DFT results

trigonal Cu₂InGaO₄ in P-3m1 (biaxial ε_∥ = +2.4%, (0001) plane) was studied in MACE-MPA-0 (machine-learned potential), where its V/N equals 13.4 A^3/atom.
Within PBEsol, 4H-silicon carbide in P6₃mc (biaxial ε_∥ = +3%, (0001) plane) is found to have a V/N of 11.0 A^3/atom. When unstrained SiC (R3m) is measured, the volume is 10.33 Å³/atom (diffraction).
Within PBEsol, rhombohedral LaFeO₃ (lanthanum ferrite) in R-3c (AFM, alternating (0001) planes) is found to have a V/N of 11.8 A^3/atom. Measurements on LaFeO3 (Pnma) find a volume of 12.10 Å³/atom (50 K, diffraction).
CuSnO2 in P4/nmm was studied in PBE+D3(BJ), where its V/N equals 14.4 A^3/atom.
tetragonal Ba₂ZrTiO₆ in P4/mmm (+3% axial strain in the [001] direction) was studied in PBEsol, where its V/N equals 13.8 A^3/atom.
hcp Ag in P63/mmc (-1.5% biaxial strain in the (0001) plane) was studied in PBE, where its V/N equals 17.6 A^3/atom. Measurements on unstrained Ag (P63/mmc) find a volume of 17.81 Å³/atom (diffraction).
Within MACE-MPA-0+D3(BJ) (machine-learned potential), orthorhombic BeBrCl in Pbam (-2% axial strain in the [001] direction) is found to have a V/N of 25.0 A^3/atom.
Within r²SCAN, monoclinic TiTa₂NbC₄ in C2/m (+1% axial strain in the [100] direction) is found to have a V/N of 11.0 A^3/atom.